DFT results

With LDA, we obtain for monoclinic IrPtMnCo2Al5 [Pm, No. 6] a theoretical bandgap energy of 0.00 eV.
Calculations on trigonal ordered Ge0.5Sn0.5C [P3m1, No. 156] with LDA yield a theoretical bandgap energy of 0.00 eV.
Calculations on trigonal MoW2S9 [P-3m1, No. 164] with HSEsol yield a theoretical bandgap energy of 0.00 eV.
Calculations on rhombohedral ordered Na0.5Li0.5NbO3 [R3, No. 146] (P = 2 GPa) with GGA-PBEsol yield a theoretical bandgap energy of 3.15 eV.
Experiment gives unstrained TiSrO3 (Pm-3m) a band gap of 3.2 eV (powder, photoelectrochemical photocurrent spectrum). With GGA-PBE, we obtain for tausonite (TiSrO3) (ε_biax = +2% in the (110) plane) a theoretical bandgap energy of 1.65 eV.
With SCAN, we obtain for tetragonal MgSn5O6 [P4mm, No. 99] a theoretical bandgap energy of 0.53 eV.
Calculations on HfCl4 [P2/c] (-3% uniaxial strain along [001]) with HSE06@PBE yield a theoretical bandgap energy of 5.53 eV.
Calculations on tetragonal AgSr2O4 [I4/mmm, No. 139] (+1.5% uniaxial strain parallel to [100]) with revPBE yield a theoretical bandgap energy of 0.00 eV.
With vdW-DF2, we obtain for trigonal ordered CuS0.5Se0.5 [P3m1, No. 156] (ε_biax = +0.75% in the (0001) plane) a theoretical bandgap energy of 0.00 eV.
Calculations on monoclinic AlGeSiO6 [P2, No. 3] (at the lattice parameters of GaGeSiO6) with LAK yield a theoretical bandgap energy of 0.00 eV.
Calculations on triclinic Zn2Mg2Si4P3N5 [P1, No. 1] (-1% uniaxial strain parallel to [100]) with r²SCAN yield a theoretical bandgap energy of 2.00 eV.
Calculations on rhombohedral Si3C [R3m, No. 160] (-2% uniaxial strain parallel to [0001]) with GGA-PBEsol yield a theoretical bandgap energy of 0.00 eV.